DFT results

compound, symmetry, system, functional, remark, result, experimental value
Sr2InNbO6, Fm-3m, -, vdW-DF2, -, computed band gap E_g 3.50 eV, -
BaLaI5, C2/c, -, AM05, -, atomic volume 39.7 Å3/atom, -
Mg3RuNi2In3, P-62m, -, optPBE-vdW, -, atomic volume 17.9 Å3/atom, -
shirokshinite (KNaMg2Si4O10F2), -, -3% uniaxial strain along [100], r²SCAN, -, atomic volume 11.9 Å3/atom, unstrained KNaMg2Si4O10F2 (C2/m): volume = 12.02 Å³/atom (diffraction)
Ca2Au2AsSb, P3m1, -, HSE06, -, computed band gap E_g 0.00 eV, -
KRbMg2Bi2, P4mm, -, GGA-PBEsol, doubtful, direction-averaged hole mass m_h (harmonic mean) 0.415 m_e, -
BeMgZn2Te4, P-42m, -, r²SCAN+D3(BJ)-ATM, -, average electron effective mass 0.19 m_e, -
CuHfN2, I4_1/amd, -, PBEsol+DMFT, -, max. long-lived d moment (PM state) 0.022 μ_B; maximum instantaneous local moment of a d shell 0.441 μ_B; quasiparticle mass renormalisation 1.006, -